ordered Sr1.5Ca1.5Pb5 (C2, no. 5), cell parameters taken from Sr3Ca3Sn10 by HSE06 => calculated band gap 0.00 eV
Ag3CuS2 (I4_1/a, no. 88), biaxially strained by +1.6% in the (001) plane, cell otherwise fixed by HSE06 => calculated band gap 2.00 eV; vs expt.: unstrained Ag3CuS2 (room-temperature tetragonal, I41/amd): band gap = 1.05 eV (powder, 300 K, diffuse reflectance)
Ba2SnO2Te2 (P21/m) by HSE06 => calculated band gap 2.14 eV
PbSn2S3 (P-3m1, no. 164), cell parameters taken from PbSn2Se3 by HSEsol => calculated band gap 0.27 eV